Experiment gives SrCO3 (Pnma) a volume of 12.84 Å³/atom (diffraction). CHGNet 0.3.0 (machine-learned potential) predicts that strontianite (strontium carbonate) (Pnma, orthorhombic) has a volume of 14 Å³ per atom. DFT (r2SCAN) predicts that NbWO4 (Cmmm) has a volume of 11 Å³ per atom. In experiments on PtTe2 (P-3m1), the volume is 24.43 Å³/atom (diffraction). PBE+D3(BJ) predicts that PtTe₂ (platinum ditelluride) (C2/m, monoclinic) has a volume of 24 Å³ per atom. DFT-PBE gives AgPt intermetallic (P4/mmm, tetragonal) a volume of 17 Å³ per atom. SevenNet-0 (machine-learned potential) predicts that MnPd₂Li intermetallic (Fm3̄m, cubic) has a volume of 14 Å³ per atom. In experiments on ZrO2 (P21/c), the volume is 11.70 Å³/atom (diffraction). MACE-MPA-0 (machine-learned potential) predicts that anatase-type ZrO2 (I41/amd) has a volume of 15 Å³ per atom. SevenNet-0 (machine-learned potential) predicts that CNNbZr (R3m, rhombohedral) has a volume of 12 Å³ per atom. PET-MAD-S 1.6+D3(BJ) (machine-learned potential) predicts that BiTeI (bismuth telluroiodide) (P3m1, trigonal) has a volume of 38 Å³ per atom. Measurements on TaSe2 (P63/mmc) find a volume of 21.58 Å³/atom (diffraction). PBE+D3(BJ) predicts that TaSe₂ (tantalum diselenide) (P6₃/mmc, hexagonal) has a volume of 21 Å³ per atom. Stillinger-Weber (force field) predicts that Cd3ZnTe3Se (R3m) has a volume of 31 Å³ per atom. DFT-PBE predicts that Ru2GeSi (P21) has a volume of 14 Å³ per atom. Experimentally, PbS (Fm-3m) has a volume of 25.98 Å³/atom (200 K, diffraction). WC predicts that galena (lead sulfide) (Fm3̄m, cubic) has a volume of 26 Å³ per atom. DFT (LDA) predicts that SSeSn (P6̄m2, hexagonal) has a volume of 22 Å³ per atom. PET-MAD-S 1.6 (machine-learned potential) gives PtPdTe4 (P21/c) a volume of 25 Å³ per atom. DFT-PBEsol gives Hf₃TiO₈ (hafnium titanium oxide) (Immm, orthorhombic) a volume of 12 Å³ per atom. DFT (r2SCAN) predicts that SSe₃Tl₄ (Fmm2, orthorhombic) has a volume of 29 Å³ per atom. DFT-PBE predicts that CsCl-type cobalt monosilicide has a volume of 11 Å³ per atom. DFT-PBE gives Ga2AlSb3 (I-4m2) a volume of 30 Å³ per atom. PET-MAD-S 1.6 (machine-learned potential) predicts that AsGa₂In₂P₃ (Amm2, orthorhombic) has a volume of 24 Å³ per atom. DFT-PBE predicts that NbReSi₄ (niobium rhenium silicide) (C2/m, monoclinic) has a volume of 14 Å³ per atom. PET-OMAD-S (machine-learned potential) gives Hf₃WC₄ (hafnium tungsten carbide) (P4/mmm, tetragonal) a volume of 12 Å³ per atom. In the lab, SiC (R3m) shows a volume of 10.35 Å³/atom (diffraction). MEAM (force field) predicts that SiC (silicon carbide) (R3̄m, rhombohedral) has a volume of 10 Å³ per atom. r2SCAN+rVV10 gives Nb₆PtAu intermetallic (Pm3̄, cubic) a volume of 18 Å³ per atom. PBE+D3(BJ) predicts that BiMnSbTe₄ (R3m, rhombohedral) has a volume of 30 Å³ per atom.